| crystal | space group | case | functional | remark | result | observed |
|---|---|---|---|---|---|---|
| Fe₂Pt₃Ni₃ | Pmm2, No. 25 | - | PBE | - | magnetic moment 1.17 μ_B/atom | - |
| AlN | Fm-3m | +2% biaxial strain in the (111) plane, other dimensions held | GW (G0W0 from PBE) | - | computed Eg (direct) 6.340 eV | AlN (F-43m): smallest direct gap 5.93 eV (film, spectroscopic ellipsometry) |
| 1T-VTe2 | P-3m1 | - | PBE+D3(BJ) | - | E_f -0.29 eV per atom | - |
| Ho₂Co₇B₃ | P6/mmm, No. 191 | - | PBE | - | atomic volume 11.5 Å3/atom | - |
| RhCo | P6̄m2, No. 187 | +2.4% isotropic strain within the (101̄0) plane | PBE | - | magnetic moment 1.26 μ_B/atom | - |
| Ru | - | - | PBEsol | - | atomic volume 13.3 Å3/atom | volume 13.55 Å³/atom (diffraction) |
| Sn4SSe7 | Pm | - | PBE+D3(BJ) | - | density of states within about 0.4 eV of the Fermi energy 0.228 states/eV per atom | - |
| Pt₃CoAl₄ | R3, No. 146 | - | EAM (force field) | - | atomic volume 14.8 Å3/atom | - |
| RbAu₄Al₆ | P6̄m2, No. 187 | - | vdW-DF | - | computed band gap Eg 0.00 eV | - |
| Ge₂SbAlTe₅ | P3m1, No. 156 | P3m1 site ordering, fraction of unlike pairs = 20% | rev-vdW-DF2 | - | length of lattice vector a 4.185 Å; unit-cell edge length c 16.86 Å; density 6.053 g/cm^3; average nearest-neighbor distance 2.911 Å | - |
| AgAu₃O₂ | R3̄m, No. 166 | - | revPBE | - | atomic volume 18.8 Å3/atom | - |
| Ga2AlN3 | P3m1 | -3% uniaxial strain along [11-20] | HSE06@PBE | - | computed band gap Eg 3.59 eV | Ga2AlN3 (alloy, P63mc): band gap 4.09 eV (film, photoluminescence peak) |
| WMo₂VSe₈ | Pm, No. 6 | - | r2SCAN+rVV10 | doubtful: it includes the strain energy of another functional's geometry | E_f -0.62 eV per atom | - |
| Sc₅PtSb₃ | P6₃/mcm, No. 193 | +3% isotropic strain within the (0001) plane | MACE-MPA-0 (machine-learned potential) | - | atomic volume 22.6 Å3/atom | - |
| Zn3In2S6 | P3m1 | - | HSE06 | - | computed Eg (direct) 0.840 eV | band gap 2.8 eV (optical absorption) |
| AgCoAl | I4mm, No. 107 | +4.5% isotropic strain within the (001) plane | MACE-MPA-0 (machine-learned potential) | - | lowest zone-center optical phonon frequency (negative if imaginary) 104.4 cm-1 | - |